First-principles data

hybrid DFT (HSE06) gives titanite-type CaSi2O5 [C2/c] a computed minimum direct band gap of 7.19 eV.

r2SCAN+U predicts that CoFeSc2GaO7 [Pmma] has a shear modulus μ of 72 GPa and a Young's modulus (Y) of 192 GPa.

DFT (r2SCAN) gives KGd4H3Br8 [P21/m] an enthalpy of formation of -1.7 eV atom⁻¹.

DFT (r2SCAN) predicts that the (111) surface of Hg2SiSF6 [Fd-3m] (remark: perhaps lowered by a distortion) has a surface energy γ of 0.1 J/m².

PBEsol+DMFT at 600 K, paramagnetic gives TiTc3O12 [R3m] (double counting: following, bands: pbesol, kelvin: 600) an Eg (DMFT, paramagnetic) of 0.0 eV, an effective mass enhancement from dynamical mean-field theory of 1.09, a DMFT electronic specific heat coefficient per formula unit of 12.5 mJ/(mol K²), a largest long-lived local moment of the paramagnet along a single axis from dynamical mean-field theory of 0.09 μ_B and a largest DMFT instantaneous on-site magnetic moment (z component) of 1.66 μ_B.

DFT (r2SCAN) predicts that Al2Ge2O7 [C2/c] has a K0 of 121 GPa.

r2SCAN+rVV10 gives RhNb2O7 [C2/c] a theoretical density of 5.86 g cm⁻³, a ΔE vs. competing phases of 48 meV atom⁻¹, an E_coh of 6.24 eV atom⁻¹ and an electronic density of states at the Fermi level N(EF) of 0.07 per eV per atom.

r2SCAN+U gives Cu3WO5 [Cm] a cell volume per atom of 13 Å3/atom.

DFT (r2SCAN) predicts that Na3As-type Li3P has a K0 of 41 GPa. In experiments on it, the bulk modulus is 30 GPa (hexagonal Na3As-type, powder, 300 K, XRD pressure-volume data).

DFT (r2SCAN) predicts that antiperovskite Mn3AgN has a shear modulus μ of 89 GPa and a Young's modulus (Y) of 218 GPa.

r2SCANh gives TiTaN3 [Ibca] a computed energy gap of 1.3 eV.

DFT (r2SCAN) predicts that Os2TaAl [Fm-3m] has a shear modulus μ of 163 GPa and a Young's modulus (Y) of 412 GPa.